Computed values

cubic MgZrNi4 (space group F-43m, No. 216) by PET-OMat-S (machine-learned potential) => modulus of rigidity (Hill average) 76.13 GPa, aggregate Young's modulus Y (VRH) 195.4 GPa, elastic modulus C11 228.2 GPa, elastic modulus C12 111.6 GPa, elastic modulus C44 91.00 GPa, highest Γ-point phonon frequency of the simulation cell 351.4 1/cm
rhombohedral AlGaN2 (space group R3m, No. 160), (1+1) SL by PET-MAD-S 1.6 (machine-learned potential) => modulus of rigidity (Hill average) 121.6 GPa, aggregate Young's modulus Y (VRH) 302.3 GPa, Poisson's ratio (Hill) 0.243, empirical-model Hv 18.36 GPa, vL (polycrystal) 8.687 km s⁻¹, S-wave velocity of the polycrystalline material 5.062 km s⁻¹
cubic MnRhCoAl (space group F-43m, No. 216) by SevenNet-l3i5 (machine-learned potential) => modulus of rigidity (Hill average) 44.68 GPa, aggregate Young's modulus Y (VRH) 123.2 GPa, elastic modulus C11 189.5 GPa, elastic modulus C12 159.1 GPa, elastic modulus C44 88.41 GPa, highest Γ-point phonon frequency of the simulation cell 296.3 1/cm
tetragonal Y3PSb2 (space group I4/mmm, No. 139) by PET-OMAD-S (machine-learned potential) => modulus of rigidity (Hill average) 41.15 GPa, aggregate Young's modulus Y (VRH) 103.0 GPa, elastic modulus C11 118.2 GPa, elastic modulus C12 67.02 GPa, elastic modulus C13 19.27 GPa, elastic modulus C33 173.1 GPa
orthorhombic CuIrAl10 (space group Pmmm, No. 47), (1+1) SL by PET-MAD-S 1.6 (machine-learned potential) => modulus of rigidity (Hill average) 48.08 GPa, aggregate Young's modulus Y (VRH) 124.1 GPa, Poisson's ratio (Hill) 0.290, vL (polycrystal) 5.814 km s⁻¹, S-wave velocity of the polycrystalline material 3.160 km s⁻¹, Debye temperature from elastic wave velocities 424.6 K
Y3GaN (space group Pm-3m) by PET-MAD-S 1.6 (machine-learned potential) => modulus of rigidity (Hill average) 67.87 GPa, aggregate Young's modulus Y (VRH) 164.0 GPa, elastic modulus C11 183.6 GPa, elastic modulus C12 48.68 GPa, elastic modulus C44 68.14 GPa, Poisson's ratio (Hill) 0.208
bcc molybdenum by EAM (force field) => modulus of rigidity (Hill average) 123.7 GPa, aggregate Young's modulus Y (VRH) 320.4 GPa, elastic modulus C11 449.4 GPa, elastic modulus C12 167.1 GPa, elastic modulus C44 113.2 GPa, Poisson's ratio (Hill) 0.295 [experiment: shear modulus = 122 GPa (298 K), Young's modulus = 324 GPa (bcc), C11 = 441 GPa (single crystal, 293 K), C12 = 168 GPa (single crystal, 298 K), C44 = 110 GPa (bcc, single crystal, 298 K), Poisson's ratio = 0.32 (isotropic)]
orthorhombic PbCu2O3 (space group Pmmn, No. 59) by SevenNet-l3i5 (machine-learned potential) => modulus of rigidity (Hill average) 15.82 GPa, aggregate Young's modulus Y (VRH) 40.60 GPa, highest Γ-point phonon frequency of the simulation cell 570.2 1/cm, Poisson's ratio (Hill) 0.283, vL (polycrystal) 2.794 km s⁻¹, S-wave velocity of the polycrystalline material 1.536 km s⁻¹
hexagonal Mg2CrMoN4 (space group P-6m2, No. 187), (1+1) SL by PET-OMat-S (machine-learned potential) => modulus of rigidity (Hill average) 176.9 GPa, aggregate Young's modulus Y (VRH) 422.5 GPa, highest Γ-point phonon frequency of the simulation cell 755.3 1/cm, Poisson's ratio (Hill) 0.194, vL (polycrystal) 9.082 km s⁻¹, S-wave velocity of the polycrystalline material 5.595 km s⁻¹
tetragonal BaPtSnGe2 (space group I4mm, No. 107) by PET-MAD-S 1.6 (machine-learned potential) => modulus of rigidity (Hill average) 34.58 GPa, aggregate Young's modulus Y (VRH) 89.60 GPa, elastic modulus C11 119.6 GPa, elastic modulus C12 56.35 GPa, elastic modulus C13 47.84 GPa, elastic modulus C33 114.5 GPa
hexagonal Hf2Nb2C2SeS (space group P-6m2, No. 187), (1+1) SL by PET-OMAD-S (machine-learned potential) => modulus of rigidity (Hill average) 104.1 GPa, aggregate Young's modulus Y (VRH) 261.1 GPa, elastic modulus C11 288.0 GPa, elastic modulus C12 99.82 GPa, elastic modulus C13 130.1 GPa, elastic modulus C33 303.3 GPa
hcp gold by EAM (force field) => modulus of rigidity (Hill average) 28.44 GPa, aggregate Young's modulus Y (VRH) 80.70 GPa, elastic modulus C11 211.8 GPa, elastic modulus C12 155.7 GPa, elastic modulus C13 132.5 GPa, elastic modulus C33 228.4 GPa [experiment: Au (fcc, Fm-3m): Young's modulus = 80 GPa (293 K); Au (phase not stated): shear modulus = 27.6 GPa (single crystal, 298 K, Hill average from single-crystal moduli)]
monoclinic IrFe2Co2Ni (space group P2, No. 3), (1+1) SL by PET-OMat-S (machine-learned potential) => modulus of rigidity (Hill average) 73.94 GPa, aggregate Young's modulus Y (VRH) 186.9 GPa, Poisson's ratio (Hill) 0.264, vL (polycrystal) 4.525 km s⁻¹, S-wave velocity of the polycrystalline material 2.562 km s⁻¹, Debye temperature from elastic wave velocities 372.5 K
monoclinic LiTlBr4 (space group C2/m, No. 12) by LDA => modulus of rigidity (Hill average) 11.17 GPa, aggregate Young's modulus Y (VRH) 28.79 GPa, highest Γ-point phonon frequency of the simulation cell 297.5 1/cm, Poisson's ratio (Hill) 0.289
trigonal Ba2H2O2BrCl (space group P3m1, No. 156), (1+1) SL by PBEsol => modulus of rigidity (Hill average) 9.69 GPa, aggregate Young's modulus Y (VRH) 26.44 GPa, highest Γ-point phonon frequency of the simulation cell 3645 1/cm, Poisson's ratio (Hill) 0.364, vL (polycrystal) 3.367 km s⁻¹, S-wave velocity of the polycrystalline material 1.555 km s⁻¹
tetragonal MoCr5AlGa (space group P-4m2, No. 115), (2+2) SL by MACE-MPA-0 (machine-learned potential) => modulus of rigidity (Hill average) 104.5 GPa, aggregate Young's modulus Y (VRH) 263.2 GPa, elastic modulus C11 347.7 GPa, elastic modulus C12 84.73 GPa, elastic modulus C13 97.91 GPa, elastic modulus C33 382.8 GPa
orthorhombic Nb5Cu (space group Cmmm, No. 65) by PET-MAD-S 1.6 (machine-learned potential) => modulus of rigidity (Hill average) 40.34 GPa, aggregate Young's modulus Y (VRH) 110.6 GPa, Poisson's ratio (Hill) 0.371, vL (polycrystal) 4.793 km s⁻¹, S-wave velocity of the polycrystalline material 2.170 km s⁻¹, Debye temperature from elastic wave velocities 283.0 K
orthorhombic Sr3Ca3Zn2 (space group Pmma, No. 51), (2+2) SL by SevenNet-l3i5 (machine-learned potential) => modulus of rigidity (Hill average) 10.93 GPa, aggregate Young's modulus Y (VRH) 26.10 GPa, Poisson's ratio (Hill) 0.194, vL (polycrystal) 3.238 km s⁻¹, S-wave velocity of the polycrystalline material 1.995 km s⁻¹, Debye temperature from elastic wave velocities 193.5 K
tetragonal Sc2Ni8ZnAu (space group P-4m2, No. 115), (1+1) SL by SevenNet-0 (machine-learned potential) => modulus of rigidity (Hill average) 47.93 GPa, aggregate Young's modulus Y (VRH) 131.1 GPa, Poisson's ratio (Hill) 0.367, vL (polycrystal) 5.122 km s⁻¹, S-wave velocity of the polycrystalline material 2.346 km s⁻¹, Debye temperature from elastic wave velocities 334.3 K
sphalerite-type cadmium selenide by PBEsol => modulus of rigidity (Hill average) 15.29 GPa, aggregate Young's modulus Y (VRH) 41.81 GPa, elastic modulus C11 63.99 GPa, elastic modulus C12 46.78 GPa, elastic modulus C44 22.45 GPa, Poisson's ratio (Hill) 0.367 [experiment: CdSe (F-43m): Young's modulus = 53 GPa (film, on GaSb (211)B substrate, nanoindentation); CdSe (P63mc): shear modulus = 15.3 GPa, Poisson's ratio = 0.38 (polycrystal, 295 K, from pulse-echo speeds of sound)]
cubic MnNbCo4 (space group F-43m, No. 216), (1+1) SL by MACE-MPA-0 (machine-learned potential) => modulus of rigidity (Hill average) 75.97 GPa, aggregate Young's modulus Y (VRH) 197.8 GPa, highest Γ-point phonon frequency of the simulation cell 315.3 1/cm, Poisson's ratio (Hill) 0.302, vL (polycrystal) 5.588 km s⁻¹, S-wave velocity of the polycrystalline material 2.975 km s⁻¹
Nb4Co6SiGe (space group P-3m1), 1 + 1 superlattice by MACE-MPA-0 (machine-learned potential) => modulus of rigidity (Hill average) 93.77 GPa, aggregate Young's modulus Y (VRH) 247.1 GPa, highest Γ-point phonon frequency of the simulation cell 408.4 1/cm, Poisson's ratio (Hill) 0.318, vL (polycrystal) 6.310 km s⁻¹, S-wave velocity of the polycrystalline material 3.261 km s⁻¹
hexagonal Sc2ZrO (space group P6_3/mmc, No. 194) by SevenNet-l3i5 (machine-learned potential) (remark: doubtful: it relaxed to a cell whose proportions differ from the given one's by over 8%) => modulus of rigidity (Hill average) 35.79 GPa, aggregate Young's modulus Y (VRH) 95.34 GPa, elastic modulus C11 194.9 GPa, elastic modulus C12 90.84 GPa, elastic modulus C13 68.05 GPa, elastic modulus C33 90.40 GPa
rhombohedral CeSnO4 (space group R-3m, No. 166), (1+1) SL by r2SCAN => modulus of rigidity (Hill average) 63.51 GPa, aggregate Young's modulus Y (VRH) 172.5 GPa, Poisson's ratio (Hill) 0.358, vL (polycrystal) 6.264 km s⁻¹, S-wave velocity of the polycrystalline material 2.944 km s⁻¹, Debye temperature from elastic wave velocities 428.6 K
monoclinic AgCuAlGaSe2Te2 (space group C2, No. 5), (1+1) SL by PET-OMat-S+D3(BJ) (machine-learned potential) => modulus of rigidity (Hill average) 19.39 GPa, aggregate Young's modulus Y (VRH) 52.15 GPa, highest Γ-point phonon frequency of the simulation cell 339.8 1/cm, Poisson's ratio (Hill) 0.344, vL (polycrystal) 3.852 km s⁻¹, S-wave velocity of the polycrystalline material 1.876 km s⁻¹
hexagonal HfNiGe (space group P-6m2, No. 187) by PET-OMat-S (machine-learned potential) => modulus of rigidity (Hill average) 70.17 GPa, aggregate Young's modulus Y (VRH) 181.8 GPa, elastic modulus C11 272.5 GPa, elastic modulus C12 115.5 GPa, elastic modulus C13 114.3 GPa, elastic modulus C33 156.3 GPa
hexagonal Sr2AgPdAu8 (space group P-6m2, No. 187), (1+1) SL by PET-MAD-S 1.6 (machine-learned potential) => modulus of rigidity (Hill average) 29.24 GPa, aggregate Young's modulus Y (VRH) 79.57 GPa, elastic modulus C11 122.8 GPa, elastic modulus C12 70.71 GPa, elastic modulus C13 79.09 GPa, elastic modulus C33 165.9 GPa
tetragonal La2FeIrPd2Sb4 (space group P4mm, No. 99), (1+1) SL by MACE-MPA-0 (machine-learned potential) => modulus of rigidity (Hill average) 23.47 GPa, aggregate Young's modulus Y (VRH) 65.25 GPa, highest Γ-point phonon frequency of the simulation cell 230.2 1/cm, Poisson's ratio (Hill) 0.390, vL (polycrystal) 3.757 km s⁻¹, S-wave velocity of the polycrystalline material 1.594 km s⁻¹
trigonal Ca6Sn2O (space group P-3m1, No. 164) by MACE-MPA-0 (machine-learned potential) => modulus of rigidity (Hill average) 25.07 GPa, aggregate Young's modulus Y (VRH) 61.80 GPa, elastic modulus C11 84.43 GPa, elastic modulus C12 26.39 GPa, elastic modulus C13 14.63 GPa, elastic modulus C33 70.18 GPa
cubic HfFeZn4 (space group F-43m, No. 216) by SevenNet-0 (machine-learned potential) => modulus of rigidity (Hill average) 27.40 GPa, aggregate Young's modulus Y (VRH) 76.27 GPa, elastic modulus C11 153.5 GPa, elastic modulus C12 99.19 GPa, elastic modulus C44 27.58 GPa, Poisson's ratio (Hill) 0.392
trigonal Bi2Se2ICl (space group P3m1, No. 156), (1+1) SL by rev-vdW-DF2 => modulus of rigidity (Hill average) 12.19 GPa, aggregate Young's modulus Y (VRH) 31.00 GPa, highest Γ-point phonon frequency of the simulation cell 191.6 1/cm, Poisson's ratio (Hill) 0.272
orthorhombic Fe2Ni5Pd5 (space group Pmma, No. 51), (2+2) SL by EAM (force field) => modulus of rigidity (Hill average) 47.67 GPa, aggregate Young's modulus Y (VRH) 130.0 GPa, Poisson's ratio (Hill) 0.363, vL (polycrystal) 4.675 km s⁻¹, S-wave velocity of the polycrystalline material 2.168 km s⁻¹, Debye temperature from elastic wave velocities 310.9 K